- In3GaN2SbAs (Cm): r²SCAN formation energy -0.05 eV per atom
- HfNbP (#189): GGA-PBEsol formation energy -1.01 eV per atom
- AuCu3 (Pmm2): r²SCAN (remark: doubtful: it includes the strain energy of another functional's geometry) formation energy 0.01 eV per atom [experiment: AuCu3 (Pm-3m): formation enthalpy = -29 kJ/mol (320 K)]
- Y2RuSi (#38): RPA@r²SCAN formation energy -0.63 eV per atom